According to r2SCAN+rVV10, C6H6BBrO2 [P-1] has an E_hull of 182 meV per atom, a cohesion energy of 5.06 eV per atom and a mass per unit volume of 1.91 g/cm^3.
According to DFT-r2SCAN, Zr2MnSi2 [#127] has an unscreened Drude plasma frequency ħω_p of 2.79 eV, a minimum Drude plasma frequency over polarization directions of 2.40 eV, a lowest bulk plasmon energy of 17.90 eV, a solar absorptance of an opaque sample of 48 %, a visible light transmittance of a 10 nm film of 27 % and a spectral width of the hyperbolic regime of 0.00 eV.
According to DFT-r2SCAN, HfPdPtGa [#216] has a DOS at EF with SOC of 0.47 per eV per atom.
At the DFT-r2SCAN level, Sc5Sn3Se [P63/mcm] shows a Sc–Se nearest-neighbor distance of 2.68 Å and a Sc–Sn nearest-neighbor distance of 2.99 Å.
According to r2SCAN+U, MnCO3 [Pnma] has a band gap pressure coefficient of -42.7 meV/GPa, a calculated volume deformation potential of the band gap aV of 4.36 eV, a calculated slope of the minimum direct gap vs. ln(V/V0) of 4.36 eV, a logarithmic derivative of the magnetic moment with respect to volume of 0.09 and a K of 102 GPa. Experiment gives MnCO3 (R-3c) a bulk modulus of 108 GPa (compression equation of state).
According to r2SCAN with spin–orbit coupling, Cs2TlAsBr6 [#225] has a SOC-induced valence-band spin splitting of 0.00 meV, a valence-band linear Rashba/Dresselhaus spin-splitting coefficient of 0.00 eV Å, a spin-orbit split-off energy of the conduction band of 0.62 eV, a spin splitting of the conduction band of 0.00 meV and a linear spin-splitting coefficient of the conduction band of 0.00 eV Å.
According to r2SCAN+U, Tl2UPuBr8 [#10] has an E_hull of 77 meV per atom and a mass per unit volume of 5.32 g/cm^3.
According to DFT-r2SCAN, Hf6FeGe2 [#189] has an average net Bader charge per Hf atom of 1.01 e, an average net Bader charge per Fe atom of -2.17 e and an average net Bader charge per Ge atom of -1.94 e.